Computed values

Compound & Symmetry & Case & Method & Remark & Volume [Å³/atom] & experiment \\
\hline
Re3S2Se2Te2 & P3m1 & - & rev-vdW-DF2 & - & 21.4 & - \\
NaTaO2 & P63/mmc & - & r2SCAN & - & 10.8 & - \\
AlB2-type ZrB2 & P6/mmm & - & r2SCAN & - & 10.3 & volume 10.18 Å³/atom (diffraction) \\
BaSrRhSn & R3m, no. 160 & - & PET-OMat-S (machine-learned potential) & - & 40.5 & - \\
In$_7$Te & Fm$\bar{3}$m, no. 225 & uniaxially strained by +1.6% along [111] & PBEsol & doubtful: the k-mesh, or the interpolation on it, may be too coarse & 26.9 & - \\
Ca2Au2Ga3Al & Cm & at 8 GPa & r2SCAN & - & 18.0 & - \\
BaLa2Nb2O9 & I4/mmm & +0.5% uniaxial strain along [100] & PET-MAD-S 1.6+D3(BJ) (machine-learned potential) & - & 13.9 & - \\
Pt$_7$Ge & Fm$\bar{3}$m, no. 225 & - & GFN1-xTB (tight binding) & - & 16.4 & - \\
MgPb$_2$ZnS$_4$ & I$\bar{4}$, no. 82 & - & PBEsol & - & 26.6 & - \\
CsIrF6 & R-3m & - & PBEsol & - & 18.3 & - \\
Sc6WO12 & R-3 & +1% uniaxial strain along [1-100] & MACE-MPA-0 (machine-learned potential) & - & 11.8 & unstrained Sc6WO12 (R-3): volume 11.64 Å³/atom (diffraction) \\
InGaAsSb & P3m1 & - & SevenNet-l3i5 (machine-learned potential) & - & 29.7 & - \\
ZnS & P6$_3$/mmc, no. 194 & - & PET-MAD-S 1.6 (machine-learned potential) & - & 19.3 & ZnS (16-layer polytype, P63mc): volume 19.78 Å³/atom (diffraction) \\
RuCoNiSi6 & Imm2 & at 3 GPa & PBEsol & - & 13.2 & - \\
ZnMgSe$_2$ & Pmc2$_1$, no. 26 & - & r2SCAN & - & 24.5 & - \\
In2HfBr2I4 & C2/m & -3% biaxial strain in the (100) plane & r2SCAN & - & 37.2 & - \\
CaYPd4Si2P2 & P4mm & +3% uniaxial strain along [110] & PET-OMat-S (machine-learned potential) & - & 17.2 & - \\
TiSnPt$_2$S$_8$ & C2/m, no. 12 & - & r2SCAN & - & 21.1 & - \\
Ag2BiGaSe4 & P-1 & C2/m order & r2SCAN & - & 22.5 & - \\
Ti2CoAl5 & P4/mmm & at 4.5 GPa & PBEsol & - & 14.0 & - \\
Ni$_3$ZnAg$_2$Cu$_9$ & Cm, no. 8 & - & PET-OMat-S (machine-learned potential) & - & 12.5 & - \\
C$_3$H$_6$Cl$_6$Si$_3$ & P$\bar{1}$, no. 2 & - & HSE06+D3(BJ) & - & 16.7 & volume 17.37 Å³/atom (293 K, diffraction) \\
Ti$_4$N$_3$SO & Cm, no. 8 & (001) biaxial strain, ε = -0.8% & r2SCAN & - & 11.7 & - \\
W8Pt & I4/mmm & - & EAM (force field) & - & 16.0 & - \\